Computed values

According to DFT (r2SCAN), Y substituting for Zr in Zr2MoFe3 [R-3m] (1 in 12) has a near-Fermi-level density of states (DOS, window half-width ≈ 0.4 eV) of 0.707 states/eV per atom, a net μ_spin per cell of 0.074 Bohr magnetons, a largest local magnetic moment (spin contribution) of 2.525 Bohr magnetons and a spin polarization ratio near the Fermi energy of 1.11 %.
According to hybrid DFT (HSE06), a Ru dopant on a Cu site (Ru_Cu) in chalcopyrite CuBSe₂ [I4̄2d] (substitution level 1/8) has a calculated HOMO-LUMO gap of 0.000 eV.
At the DFT (r2SCAN) level, the neutral Ca vacancy (V_Ca) in ordered Sr₀.₅Ca₀.₅Ga₂ [F4̄3m] (calculated in a cell of 48 atoms) shows a mean outward relaxation of the nearest neighbours around the defect of 0.018 Å and a maximum host-atom displacement of 0.297 Å.
According to PET-MAD-S 1.6 (machine-learned potential), the (100) surface of AuCu3 [I4/mmm] (7.4 Å film) has a γ_surf of 1.5 J m-2.
According to DFT-LDA, MgZn₂HgSeTe₃ [Pm] has an orientationally averaged effective hole mass (harmonic average) of 0.425 m_e.
According to r²SCAN+D3(BJ)-ATM, a neutral interstitial B atom (Bᵢ) in YSc₂GaN [P4/mmm] (30-atom supercell, referenced to the pure elements) has an E_f of 0.1 eV.
At the PBEsol+D3(BJ) level, a thin film exposing the (110) face of CaSnO₃ (film thickness ~12 Å, plane indexed on the ordered lattice, Sr replacing the outermost Ca atoms) (remark: doubtful: the cells may differ in a second way, such as a distortion that only some of them made, so their differences needn't come from the stated change) shows a calculated band-gap energy of 1.9 eV.
At the PET-OMAD-S (machine-learned potential) level, Li2CuSbS4 [Pc] shows a formation energy per atom of -0.7 eV per atom.
At the DFT (r2SCAN) level, the (100) surface of GaAl2BN4 [I-4] (4.2 Å film) shows an average nearest-neighbor distance ⟨d_NN⟩ of 1.703 Å, an extent of the slab's atomic coordinates along the surface normal of 2.902 Å and a minimum distance between any two atoms of 1.462 Å.
At the DFT (PBEsol) level, a neutral Ti-on-Ir antisite defect (Ti_Ir) in Ti₃Ir₂CuGaAl₂ [Amm2] (27-atom supercell, referenced to the pure elements) shows an E_f of 2.5 eV.
At the hybrid DFT (HSE06) level, I substituting for Se (site 1 of 3) in Ge4SSe3 [P21] (1 in 12) shows a calculated widest gap in the density of states around E_F of 1.304 eV and a calculated HOMO-LUMO gap of 0.000 eV. Experiment gives GeS0.25Se0.75 (alloy, Pnma) a band gap of 1.27 eV (nanostructure, diffuse reflectance).
According to hybrid DFT (HSE06), the (110) surface plane of ordered Sn₀.₂₅Ge₀.₇₅ [Pmm2] (10.6-Å-thick slab passivated with hydrogen) has a calculated band-gap energy of 1.4 eV.
At the PET-MAD-S 1.6 (machine-learned potential) level, the (001) surface plane of IrGe₄ [Ccce] (8.5 Å thick layer) shows a γ_surf of 1.1 J m-2.
According to HISS, the (100) surface plane of EuAu₂Ge₂ [I4/mmm] (6.6 Å thick layer) has a net magnetic moment μ of 1.5 μB/atom.
According to DFT (PBEsol), the neutral Cr self-interstitial (Crᵢ) in KCrC₄H₄O₁₀ [C2/m] (calculated in a cell of 40 atoms) has a net μ_spin per cell of 8 Bohr magnetons and a largest local magnetic moment (spin contribution) of 2.771 Bohr magnetons.
At the DFT (PBEsol) level, the (100) surface plane of SrAg₂Zn₂ [P4/nmm] (8.9 Å thick layer) shows a γ_surf of 0.8 J m-2.
According to TASK, a Cr dopant on a Mn site (Cr_Mn) in H₂MnP₂O₇ [C2/c] (substitution level 1/4) has a net μ_spin per cell of 19 Bohr magnetons and a largest local magnetic moment (spin contribution) of 4.683 Bohr magnetons.
At the DFT (r2SCAN) level, the neutral Se self-interstitial (Seᵢ) in Zn₅S₂SeTe₂ [I4̄m2] (30-atom supercell, referenced to the pure elements) shows an E_f of 1.7 eV.
According to DFT (PBEsol), a Si dopant on a C site (Si_C) (next to 1 Al and 3 W) in WAlC₂ [P3m1] (substitution level 1/18) has a substitutional energy of 1.2 eV.
At the MEAM (force field) level, the (11-20) surface of Fe2CoNi3 [P-3m1] (4.9 Å film) shows a γ_surf of 2.1 J m-2.
According to hybrid DFT (HSE06), the neutral Ti vacancy (V_Ti) in TiTaMo₄ [Cmmm] (36-atom supercell, referenced to the pure elements) (remark: doubtful: it includes the strain energy of another functional's geometry) has an E_f of 5.1 eV.
At the DFT (r2SCAN) level, the neutral P vacancy (V_P) (next to 4 Al) in InAlPSb [R3m] (calculated in a cell of 32 atoms) shows a mean outward relaxation of the nearest neighbours around the defect of -0.173 Å and a maximum host-atom displacement of 0.625 Å.
According to rev-vdW-DF2, MoOBr₃Cl [P1] has an electron band mass of 0.86 m_e.
According to DFT (PBEsol), ZrMnZn₂Cu₂ [Imm2] has a V/N of 14 Å^3/atom.
At the HSE12 level, the (110) surface plane of Zn₂OSe [I4̄2d] (7.2 Å thick layer) shows a calculated lowest direct bandgap of 2.784 eV.
According to hybrid DFT (HSE06), In₂Ga₅Sb₇ [I4̄m2] has a calculated widest gap in the density of states around E_F of 0.476 eV and a calculated HOMO-LUMO gap of 0.476 eV.
According to r²SCAN+SOC, the (101̄0) surface plane of BaPt₃ [R3̄m] (7.9 Å thick layer) has a calculated band-gap energy of 0.0 eV.
At the r²SCAN+rVV10 level, a neutral Ga-on-Cu antisite in Pd6CuGa [P4/mmm] (32-atom cell) shows a near-Fermi-level density of states (DOS, window half-width ≈ 0.4 eV) of 0.824 states/eV per atom.
According to hybrid DFT (HSE06), a Zr dopant on a Ti site (Zr_Ti) in Rb₂Cu₂TiS₄ [P4₂/mcm] (substitution level 1/4) has a substitutional energy of 0.0 eV.
At the DFT (PBEsol) level, the (110) surface plane of Nb₅Te₄ [I4/m] (21.8 Å thick layer) shows a near-Fermi-level density of states (DOS, window half-width ≈ 0.2 eV) of 0.575 states/eV per atom.
At the hybrid DFT (HSE06) level, an Al dopant on a P site (Al_P) (site 1 of 5) in BeP₂ [C2/c] (substitution level 1/16) shows a calculated widest gap in the density of states around E_F of 0.276 eV, a calculated HOMO-LUMO gap of 0.276 eV, a net μ_spin per cell of 0.001 Bohr magnetons and a largest local magnetic moment (spin contribution) of 0.000 Bohr magnetons.
At the HISS level, V substituting for Pt in Ti3Pt [Pm-3n] (1 in 8) shows a near-Fermi-level density of states (DOS, window half-width ≈ 0.4 eV) of 0.849 states/eV per atom.